We ran r2SCAN+rVV10 on NiTiZr2 in No. 123 and found that its mean atomic volume is 18.0 Å³ per atom.
Experiment gives unstrained MnN (theta-MnN, tetragonally distorted NaCl type, I4/mmm) an ordered moment of 3.3 μB (for Mn, 300 K, neutron powder diffraction). We ran r2SCAN on tetragonal MnN (+2.4% equibiaxial strain in (001)) and found that its DOS within ~0.4 eV of E_F is 0.293 states/eV per atom, its maximum zone-centre phonon frequency ω_max of the modelled cell is 578.5 cm-1, its max. atomic spin moment m_s is 3.503 μ_B, its strain energy is 12.70 meV per atom and its average in-plane normal stress (+ tensile, − compressive) is 8.849 GPa.